Calculated properties

When Cd₂CaSb₂ in P-3m1, no. 164 is calculated with DFT-PBEsol, the average volume per atom is 27.9 Å³ per atom. In the lab, it shows a volume of 28.44 Å³/atom (diffraction).
When YSc2In3AlGaN8 in Cm is calculated with DFT (LDA) (remark: doubtful), the hole eff. mass (directional harmonic avg.) is 0.613 m₀.
When beta-nickel monoaluminide (110) (10.2 Å slab) is calculated with DFT-PBE, the density of states within about 0.2 eV of the Fermi energy is 0.511 states/eV per atom.
When Nb4AsN3 in C2 is calculated with DFT-PBE, the enthalpy of formation is -0.66 eV per atom.
When a neutral W-on-Mo antisite in MoWS₄ in P-6m2, no. 187 (24-atom supercell, referenced to the pure elements) is calculated with optB88-vdW (remark: doubtful: it includes the strain energy of another functional's geometry), the formation enthalpy is 0.07 eV.
We ran PET-MAD-S 1.6+D3(BJ) (machine-learned potential) on Nb₂Br₃Cl₅ in P1, no. 1 and found that its average volume per atom is 26.3 Å³ per atom.
We ran DFT (r2SCAN) on Mg₃SSe₂ (11-20) in P3m1, no. 156 (4.1 Å slab) and found that its ionization potential is 6.36 eV.
When the neutral Fe vacancy in FeCo in Cmmm, no. 65 (32-atom simulation cell) is calculated with DFT-PBEsol, the density of states within about 0.4 eV of the Fermi energy is 0.904 states/eV per atom, the degree of spin polarisation around E_F is -60.65 %, the total spin magnetic moment of the cell is 67.28 μ_B and the largest local spin magnetic moment μ_spin is 2.682 μ_B.